Simulation summary

r²SCAN predicts that SnFe2Ba3O9 [P-3m1] has a cell volume per atom of 12.9 Å3/atom. PET-OMat-S (machine-learned potential) gives Ti2V6C4AsP3 [Cm] a cell volume per atom of 11.7 Å3/atom. PET-OMat-S (machine-learned potential) gives Ba2RhH5 [I4mm] a cell volume per atom of 16.5 Å3/atom. PBEsol gives HgAuZr2 [Fmmm] a cell volume per atom of 19.7 Å3/atom. r²SCAN predicts that Hg4BeTe5 [I-4] has a cell volume per atom of 32.4 Å3/atom. HSE12 gives Sn2Ag2SiGeSe8 [C2] a cell volume per atom of 29.8 Å3/atom. r2SCAN+rVV10 gives ordered WSe0.5Te1.5 [Pmc21] a cell volume per atom of 24.5 Å3/atom. r²SCAN predicts that RbK5AsBi [P-6m2] has a cell volume per atom of 42.8 Å3/atom. PBEsol gives indium dibromide [Pnna] a cell volume per atom of 34.5 Å3/atom. r²SCAN predicts that Nb2TiSiGe5 [C2] has a cell volume per atom of 15.7 Å3/atom. PBEsol predicts that CuNiSbS3 [P212121] has a cell volume per atom of 17.8 Å3/atom. HSE06 gives PbCu3Nb12 [Fm-3] a cell volume per atom of 17.1 Å3/atom. r²SCAN gives orthorhombic perovskite NbSrO3 a cell volume per atom of 13.1 Å3/atom. Experimentally, it has a volume of 13.07 Å³/atom (diffraction). r²SCAN predicts that Sr4Sn3Ge [Pmm2] has a cell volume per atom of 33.4 Å3/atom. PBEsol predicts that Sr3Au2Ga4 [C2/m] has a cell volume per atom of 23.9 Å3/atom. r²SCAN predicts that Ga3ZnY2 [P3m1] has a cell volume per atom of 20.1 Å3/atom. PET-OMAD-S (machine-learned potential) predicts that Al5Zn2Ba [Immm] has a cell volume per atom of 19.6 Å3/atom. PBEsol gives AgCdY10 [I4/mmm] a cell volume per atom of 28.7 Å3/atom. PBEsol gives SrMg6Al2 [P4/mmm] a cell volume per atom of 24.0 Å3/atom. PBEsol gives AgScGe [P-62m] a cell volume per atom of 17.9 Å3/atom. r²SCAN gives SrO3 [Aea2] a cell volume per atom of 14.3 Å3/atom. r2SCAN+D3(BJ) gives Sc3CP [Cmcm] a cell volume per atom of 16.4 Å3/atom. PBEsol predicts that Ni2ZrMg [Fm-3m] has a cell volume per atom of 14.7 Å3/atom. MACE-MPA-0 (machine-learned potential) gives MoW2Nb8 [C2/m] a cell volume per atom of 17.5 Å3/atom. r²SCAN gives Co5Fe2 [C2/m] (remark: doubtful) a cell volume per atom of 11.1 Å3/atom. PET-OMat-S (machine-learned potential) gives Al6NiCu3Pt6 [I4mm] a cell volume per atom of 14.4 Å3/atom. vdW-DF3-opt2 predicts that SrCo3Rh2P2 [Cm] has a cell volume per atom of 14.2 Å3/atom. HSE06+D3 gives CuC2NH2Br [P-1] a cell volume per atom of 13.9 Å3/atom. Measurements on it find a volume of 13.89 Å³/atom (120 K, diffraction). r²SCAN predicts that ZnAgPSO3 [P1] has a cell volume per atom of 16.0 Å3/atom. r²SCAN predicts that Cu2IrMg3 [P-3m1] has a cell volume per atom of 15.0 Å3/atom. r²SCAN gives lithium antimonate [R-3c] a cell volume per atom of 10.4 Å3/atom. Experimentally, LiSbO3 (Pnna) has a volume of 10.78 Å³/atom (diffraction). PBEsol predicts that Cu4Ge [P4/nbm] has a cell volume per atom of 13.2 Å3/atom.